Compound & Space group & Functional & Computed volume deformation potential of the minimum direct band gap [eV] & B [GPa] & experiment \\
\hline
magnesium selenide (MgSe) & No. 176 & r²SCAN+rVV10 & -4.09 & 36.9 & MgSe (Fm-3m): bulk modulus = 62.8 GPa (powder, energy-dispersive X-ray diffraction under pressure) \\